Q: What does optB88-vdW give for TaRuFeTl [F4̄3m]?
A: The volume is 16 Å³ per atom.

Task: estimate the EAM (force field) result for Ag₈Cu [P3̄m1].
Answer: volume 17 Å³ per atom

Task: estimate the BLYP result for Hf₇AlN₂ [Fm3̄m].
Answer: volume 18 Å³ per atom

Q: What does DFT-PBEsol give for AlIn₂GaP₃Sb [Pm] (+0.8% biaxial strain in the (001) plane)?
A: The volume is 25 Å³ per atom.

Q: What does DFT (LDA) give for Ga2TeSe [P-3m1] (at 8 GPa)?
A: The volume is 23 Å³ per atom.

Q: What does DFT-PBEsol give for Sc₃AsS₃ [P2₁/m]?
A: The volume is 20 Å³ per atom.

Q: What does hybrid DFT (HSE06) give for ZrTa₂NiSi₄ [Pmm2] (at 3 GPa)?
A: The volume is 15 Å³ per atom.

Task: estimate the MACE-MPA-0 (machine-learned potential) result for GdAgOTe [P4/nmm].
Answer: volume 21 Å³ per atom

Q: What does DFT-PBEsol give for Au₂CuSb [P4/mmm]?
A: The volume is 18 Å³ per atom.

Q: What does DFT (r2SCAN) give for LaPd₂SbAs [P4/nmm]?
A: The volume is 21 Å³ per atom.

In experiments on unstrained InSb (F-43m), the volume is 34.12 Å³/atom (diffraction).
Task: estimate the PET-MAD-S 1.6 (machine-learned potential) result for InSb [Pmna] (-3% uniaxial strain along [001]).
Answer: volume 27 Å³ per atom

Task: estimate the DFT-PBEsol result for Mo₅Al₂C₂N [R3̄m] (at 15 GPa).
Answer: volume 12 Å³ per atom

Q: What does DFT (r2SCAN) give for Sr4In3AuN4 [I4mm] (-1.5% biaxial strain in the (001) plane)?
A: The volume is 20 Å³ per atom.

Q: What does EAM (force field) give for NiCu₂ [P3̄m1]?
A: The volume is 12 Å³ per atom.

In experiments on C16H12S2 (P21), the volume is 10.77 Å³/atom (300 K, diffraction).
Task: estimate the r²SCAN+D3(BJ)-ATM result for C₁₆H₁₂S₂ [P2₁].
Answer: volume 10 Å³ per atom

Q: What does hybrid DFT (HSE06) give for ScNi₂Pt₂Au [Imm2] (+0.8% biaxial strain in the (001) plane)?
A: The volume is 15 Å³ per atom.